| Crystal | Space group | System | lab value | Theory | Calculated band gap [eV] |
|---|---|---|---|---|---|
| La₄N₂S₃ | C2/c | - | - | N12-SX | 2.65 |
| cadmium orthosilicate (Cd₂SiO₄) | I4̄2m | - | - | r2SCAN+D3(BJ)-ATM | 2.29 |
| Hg₂Ge₂P₃Sb | C2 | - | - | MS1 | 0.00 |
| Al₅Ni₂IrRu₂ | P4mm | uniaxial strain ∥ [100]: -1.5% | - | r2SCAN-L | 0.00 |
| BiNb₂Cs₃O₉ | P3̄m1 | - | - | B3PW91 | 1.99 |
| carborundum (SiC) | C2/m | - | SiC (phase not stated): band gap 2.3 eV (298 K, one of two polymorphs) | HSE06 | 1.02 |
| Hg₂PbTeSSe | P2₁ | - | - | HSE06 | 1.77 |
| AgAlS2 | P3m1 | -2.4% biaxial strain in the (11-20) plane | unstrained AgAlS2 (I-42d): band gap 3.13 eV (single crystal, room-temperature gap) | WC | 1.56 |
| fergusonite lutetium orthotantalate | C2/c | (001) biaxial strain, ε∥ = -2.4%, ε⊥ = 0 | - | r²SCAN | 4.51 |
| GaInCu₂Se₄ | I4̄ | - | - | HISS+SOC | 1.58 |
| SnCaTe₂ | P4/mmm | (001) biaxial strain, ε∥ = -4.5%, ε⊥ = 0 | - | SOGGA11 | 0.00 |
| AuPd₂Ca₃ | P4/mmm | - | - | HSE06 | 0.00 |
| Ga₂Sc₂LaN₅ | R3̄m | lattice parameters set to YSc₂Ga₂N₅ values | - | HSE06 | 0.99 |
| bismuth thiobromide (BiSBr) | P2₁/m | (100) biaxial strain, ε∥ = +1.6%, ε⊥ = 0 | unstrained BiSBr (Pnma): band gap 1.95 eV (experimental value quoted from Springer Materials) | HSE06+D3 | 2.21 |
| potassium auride oxide (K₃AuO) | Pm3̄m | - | - | HSE06 | 1.46 |
| PtZn2 | P-3m1 | on the lattice of PtAu2 | - | HSE06 | 0.00 |
| Cd5S3Te2 | I-4m2 | - | CdS0.6Te0.4 (alloy): optical gap 1.54 eV (film, direct allowed transition, Tauc plot) | revPBE0 | 2.08 |
| Mg2HfO4 | C2/m | - | - | SCAN+rVV10 | 4.31 |
| PtIrW₂ | Pmm2 | - | - | HSE06 | 0.00 |
| HfZrS3Te | P3m1 | - | - | vdW-DF2 | 0.00 |
| YIn2GaN4 | Pm | - | - | QSGW | 2.17 |
| Al₂GaAs₃ | I4̄m2 | under 1 GPa pressure | - | GLLB-SC | 2.27 |
| Al₄CdAs₄S | R3m | (0001) biaxial strain, ε∥ = +1.5%, ε⊥ = 0 | - | HSE06 | 2.28 |
| Mo₃W | P4/nmm | - | - | N12 | 0.00 |